Computed values

compound & space group & theory & remark & calculated E_g [eV] & expt. \\
\hline
PuPdP & P6₃/mmc, hexagonal & HSE & - & 0.00 & - \\
Na₂Sc₂ThTe₆ & C2/m, monoclinic & HSE & - & 1.55 & - \\
SrBi₃O₄Cl₃ & I4mm, tetragonal & HSE & - & 1.73 & - \\
C₈H₁₀N₂OS & P-1, triclinic & r²SCAN+rVV10 & - & 3.55 & - \\
BaPd₆O₁₂ & C2/m, monoclinic & HSE & - & 0.00 & - \\
RbYS₂ & R-3m, rhombohedral & GW (G0W0 from r²SCAN) & - & 4.06 & RbYS2 (R-3m): band gap 4.04 eV (doped, band edge in photoluminescence excitation) \\
ThPu₂Se₃ & C2/m, monoclinic & r²SCAN+rVV10 & - & 0.00 & - \\
Ce(CN₂)Br & P2₁/m, monoclinic & HSE & - & 4.19 & - \\
Lu₅Y₁₁O₂₄ & P1, triclinic & r²SCAN & - & 4.46 & - \\
CaLa2Te3 & P-3m1 & HSE & - & 0.00 & - \\
CaMnAl₄SiO₃(PO₄)₃(OH)₅ & C2/m, monoclinic & HSE & - & 6.21 & - \\
Rb4IrO5 & I4 & r²SCAN & - & 1.17 & - \\
Tl₂SmTbS₄ & P2/m, monoclinic & r²SCAN+rVV10 & 4f levels left out & 1.76 & - \\
PuZnPO & R-3m & HSE & - & 1.55 & - \\
Ruddlesden–Popper Sr₂FeO₃F & - & HSE & - & 3.84 & - \\
La3Y2ScTe6 & C2/m & r²SCAN+rVV10 & - & 0.00 & - \\
Bi14O20(SO4) & Cm & HSE & - & 3.94 & - \\
SrNiPdAs₂ & I4/mmm, tetragonal & HSE & - & 0.00 & - \\
C12H12Cl6Cu2Zr & P21/m & r²SCAN+rVV10 & - & 2.14 & - \\
Fe₃Te₂Se & Cmm2, orthorhombic & r²SCAN+rVV10 & - & 0.39 & - \\
SrHg₂F₈ & I422, tetragonal & r²SCAN & - & 1.04 & - \\
SrU₂S₆ & P-31m, trigonal & HSE & - & 2.44 & - \\
Ni₅Zn₂Al & I4/mmm, tetragonal & r²SCAN & - & 0.00 & - \\
RbLaO₂ & P6₃/mmc, hexagonal & r²SCAN & - & 4.02 & - \\
Fr2NaCmF6 & Fm-3m & HSE & - & 6.15 & - \\
Ca₂NiC₄ & Ibam, orthorhombic & HSE & - & 0.64 & - \\
Rb₃Ho₂SbTe₆ & C2/m, monoclinic & r²SCAN+rVV10 & 4f levels left out & 2.12 & - \\
KCaPuCl6 & P-31c & HSE & - & 3.68 & - \\
Ba₂AmWO₆ & C2/m, monoclinic & HSE & - & 0.92 & - \\
TaMnSi & Amm2 & r²SCAN & - & 0.00 & - \\
Sr3LaMn2W2O12 & P21 & HSE & - & 0.53 & - \\
SrFeCmO₄ & I4mm, tetragonal & HSE & - & 3.64 & - \\